Crystal & Symmetry & System & Method & Remark & net magnetization [μB/atom] & observed \\
\hline
Co$_{3}$CuPtNi$_{3}$ & Fmmm, #69 & - & r²SCAN & - & 1.01 & - \\
MnNi$_{5}$Cu$_{2}$ & I4/mmm, #139 & - & GGA-PBEsol & - & 0.65 & - \\
Ta$_{5}$WCo$_{4}$ & P4/mmm, #123 & using the Ta$_{5}$WMo$_{4}$ cell parameters & HISS & - & 0.72 & - \\
CoNi4Ru2Al4 & P3m1 & - & HSE06 & - & 0.48 & - \\
Mn$_{2}$NiIn$_{3}$ & P4/mmm, #123 & +3% (110) biaxial strain & LDA & - & 0.94 & - \\
Ta$_{2}$MnSe$_{4}$ & C2/m, #12 & spin spiral, turn angle 120° & optB86b-vdW & - & 0.00 & - \\
Cu$_{2}$CrCl$_{6}$ & R3, #146 & - & optPBE-vdW & - & 0.22 & - \\
Cs$_{2}$CuVO$_{4}$ & Cmc2$_{1}$, #36 & - & PBE+U & - & 0.00 & - \\
cubic perovskite BaFeO$_{3}$ & - & - & r2SCAN+SOC & - & 0.80 & saturation moment per atom 0.7 μB (cubic perovskite, powder, in a saturating field, magnetisation) \\
Co$_{2}$Cu$_{2}$Ni & P1, #1 & - & GGA-PBEsol & - & 0.74 & - \\
NaMnPO$_{5}$ & P$\bar{1}$, #2 & [001]–[010] shear strain: +1.5% & HSE06 & - & 0.00 & - \\
K$_{2}$MnS$_{2}$ & Ibam, #72 & uniaxially strained by -0.75% along [100] & r²SCAN & - & 1.00 & - \\
Fe3Al & Fm-3m & +2% biaxial strain in the (111) plane, other dimensions held & r²SCAN & - & 1.91 & unstrained Fe3Al (Fm-3m): saturation moment per atom 1.3 μB \\
VPtS$_{2}$Te$_{2}$ & P2/m, #10 & - & rSCAN & - & 0.28 & - \\
Mn$_{3}$Fe$_{3}$Pt$_{2}$Ni$_{2}$ & P4mm, #99 & pressurized to 6 GPa & GAM & - & 2.14 & - \\
Li$_{3}$GdSb$_{2}$ & P$\bar{3}$m1, #164 & using the Li$_{3}$AcSb$_{2}$ cell parameters & GGA-PBEsol & - & 1.16 & - \\
CoRhBr$_{6}$ & R$\bar{3}$, #148 & - & optPBE-vdW & - & 0.47 & - \\
Sm2CrMoO8 & I-4m2 & - & r²SCAN & - & 1.00 & - \\
RuCo$_{4}$Ni$_{5}$ & P3m1, #156 & - & GGA-PBEsol & - & 0.90 & - \\
NdCuSn$_{3}$ & I4mm, #107 & - & HSE12 & not the ground state & 0.63 & - \\
hexagonal gadolinium oxide & P$\bar{3}$m1, #164 & +1.5% biaxial strain in (10$\bar{1}$0), no Poisson relaxation & SOGGA11 & - & 2.80 & - \\
HfZr3Co4Pd4In4 & P-43m & - & GGA-PBEsol & - & 0.19 & - \\
Na2VS2F & C2/m & +3.38% shear strain between [010] and [100] & HISS & - & 0.00 & - \\
C$_{8}$H$_{32}$B$_{6}$CrO$_{2}$ & P2$_{1}$/c, #14 & pressurized to 4.5 GPa & r2SCAN+SOC & not the ground state; doubtful: the run may have ended in a false, metastable or unconverged electronic or spin state & 0.04 & - \\
ZrMnPt$_{2}$ & Pmmm, #47 & - & GGA-PBEsol & not the ground state & 0.00 & - \\
Co$_{3}$Ni$_{4}$ & R3, #146 & - & GGA-PBEsol & - & 1.04 & - \\
CrCdO$_{6}$I & P$\bar{3}$1m, #162 & - & GGA-PBEsol & doubtful & 0.12 & - \\
Pd$_{3}$Pt$_{2}$Ni$_{3}$ & R3m, #160 & opposite spins on successive (11$\bar{2}$0) layers & rMS-RPBEl & - & 0.00 & - \\
IrMn$_{7}$ & Fm$\bar{3}$m, #225 & uniaxially strained by +1% along [001] & GGA-PBEsol & doubtful & 0.00 & - \\
Ti$_{2}$MnIr$_{2}$CoAl$_{2}$ & P$\bar{4}$m2, #115 & - & AM05 & - & 0.00 & - \\
UCu$_{2}$Si$_{2}$ & P4/nmm, #129 & - & GGA-PBEsol & - & 0.44 & UCu2Si2 (I4/mmm): saturation moment per atom 0.31 μB (single crystal, 4.2 K, magnetisation) \\
NpB12 & Fm-3m & - & GGA-PBEsol & doubtful & 0.24 & - \\